Simulation summary

compound & space group & system & experiment & method & remark & result \\
\hline
Mn2IrNi3Ga2 intermetallic & P-4m2, #115 & - & - & PBEsol+DMFT & - & largest paramagnetic-state d-shell local moment at long times 3.540 Bohr magnetons; highest instantaneous on-site magnetic moment of the d electrons 3.700 Bohr magnetons \\
higher manganese silicide Mn4Si7 & - & +1.6% uniaxial strain along [001] & - & DFT-PBEsol & without LO-TO splitting & maximum zone-center phonon frequency (no LO-TO splitting) 537 1/cm \\
SrPb3 intermetallic & R-3m, #166 & - & - & DFT (LDA) & - & density of states N(E) averaged over approximately EF ± 0.4 eV 0.521 states/eV per atom \\
3R delafossite YCuO2 & - & - & - & DFT-HSE06 & - & formation energy -2.54 eV per atom \\
ScB2YN4 & Pmm2, #25 & - & - & MS2 & doubtful: it includes the strain energy of another functional's geometry & formation energy -0.49 eV per atom \\
ScWMo4 & C2/m & -1% uniaxial strain along [001] & - & DFT-PBEsol & - & density of states N(E) averaged over approximately EF ± 0.2 eV 0.632 states/eV per atom; ΔE vs. the undeformed cell 1.706 meV atom⁻¹; uniaxial normal stress (compression negative) -3.343 GPa \\
ordered Sr1.5Ca1.5Ge5 & C2, #5 & - & - & DFT-r2SCAN & - & volume 24.3 Å3/atom \\
strontium tungsten oxide (SrW2O6) & C2/m, #12 & - & - & DFT-PBEsol & - & computed VBM–CBM gap 1.24 eV \\
EuMg5Ga2 intermetallic & Immm, #71 & - & - & PBEsol+SOC & - & density of states N(E) averaged over approximately EF ± 0.2 eV 0.840 states/eV per atom; largest local magnetic moment (spin contribution) 6.507 Bohr magnetons; largest magnitude of the atomic orbital moment μL 0.366 Bohr magnetons \\
strontium manganese fluoride (SrMn2F6) & P-31m, #162 & - & - & PBEsol+DMFT & - & largest paramagnetic-state d-shell local moment at long times 4.916 Bohr magnetons; highest instantaneous on-site magnetic moment of the d electrons 4.925 Bohr magnetons \\
chromium gallium fluoride (CrGaF6) & P-3, #147 & - & - & DFT-r2SCAN & - & largest local magnetic moment (spin contribution) 2.862 Bohr magnetons; relative energy E_rel (reference: R-3 ordering) -0.768 meV atom⁻¹ \\
niobium sulfide (NbS2) & P63/mmc, #194 & started as P63/mmc & - & HSE06+D3(BJ) & - & volume 17.6 Å3/atom \\
zinc telluride (ZnTe) & P6422, #181 & -2% biaxial strain in the (10-10) plane & unstrained ZnTe (F-43m): electron mass 0.116 m_e (magneto-optical) & TASK & - & me* 0.11 m_0 \\
I & I4/mmm, #139 & at 6 GPa & - & rev-vdW-DF2 & - & density of states N(E) averaged over approximately EF ± 0.2 eV 0.471 states/eV per atom; ⟨vF⟩ 12.81 10⁵ m/s \\
ZrCuAl & P-62m & - & - & DFT-r2SCAN & - & formation energy -0.48 eV per atom \\
CoNi intermetallic & Pm-3m, #221 & - & CoNi (alloy, Fm-3m): saturation moment per atom 1.235 μB (magnetic induction) & SCAN & - & magnetic moment 1.28 μB/atom \\
scandium bismuth oxide (ScBiO3) & C2/m, #12 & - & - & N12 & - & formation energy -2.35 eV per atom \\
ScAl3S4F4 & P3m1 & - & - & r²SCAN+D3(BJ) & - & compression modulus 30 GPa \\
CoNi3Fe2 & P3m1 & - & - & N12 & doubtful: it includes the strain energy of another functional's geometry & formation energy 0.04 eV per atom \\
zinc gallium aluminum oxide (Zn2Ga3AlO8) & R-3m, #166 & +5.4% shear strain between [1-100] and [0001] & - & DFT-r2SCAN & - & average nearest-neighbour interatomic distance 1.946 Å; shortest Ga–neighbor distance in the first coordination shell 1.967 Å; first-shell Ga bond distance (max.) 2.021 Å \\
BaCaHgP2 & Cmc21 & - & - & DFT-HSE06 & - & computed min. direct gap 1.175 eV; mh* (harmonic average over directions) 0.276 m_0 \\
TaRu2RhAl2 intermetallic & P4mm, #99 & - & - & DFT (LDA) & doubtful: it includes the strain energy of another functional's geometry & formation energy -0.67 eV per atom \\
AgFeBr2I2 & C2, #5 & - & - & r²SCAN+rVV10 & - & magnetic moment 0.00 μB/atom \\
lanthanum tin oxide (La6Sn3O2) & I4/mmm, #139 & - & - & MACE-MPA-0 (machine-learned potential) & - & compression modulus 51 GPa \\
Hg3Zn5S6Te2 & P3m1, #156 & - & - & Stillinger-Weber (force field) & - & volume 23.9 Å3/atom \\
Ni3Co3Ga2 intermetallic & Pmmm, #47 & +3.6% biaxial strain in the (001) plane & - & DFT-PBEsol & - & computed VBM–CBM gap 0.00 eV \\
Cs2Hg2Br2I3Cl & Pm, #6 & -1.6% uniaxial strain along [001] & - & DFT-r2SCAN & - & length of lattice vector a 8.068 Å; b-axis length 6.801 Å; c-axis lattice parameter 8.598 Å; theoretical density 4.591 g/cm3; average nearest-neighbour interatomic distance 2.824 Å; shortest I–neighbor distance in the first coordination shell 2.743 Å \\
Dy2BiO2 & I4/mmm & - & - & DFT-PBEsol & - & magnetic moment 1.96 μB/atom \\
KOsOBr4 & C2/m & - & - & TASK & doubtful: the average over energy may be far from the value at the Fermi level itself, and can even change the other way & density of states N(E) averaged over approximately EF ± 0.2 eV 0.841 states/eV per atom \\
lanthanum tantalum oxide (LaTaO4) & Cmc21, #36 & +3% uniaxial strain along [100], other dimensions held & - & DFT-r2SCAN & doubtful & mh* (harmonic average over directions) 2.693 m_0 \\
PoCl2 & Fm-3m, #225 & - & - & DFT-HSE06 & - & density of states N(E) averaged over approximately EF ± 0.2 eV 0.922 states/eV per atom; ⟨vF⟩ 5.188 10⁵ m/s; energy difference ΔE with respect to the P4/mmm phase 238.9 meV atom⁻¹ \\
Cu2CdSiS4 & Pmn21 & +1.5% biaxial strain in the (010) plane & - & DFT-r2SCAN & - & ΔE vs. the undeformed cell 3.481 meV atom⁻¹; average in-plane normal stress (+ tensile, − compressive) 2.007 GPa \\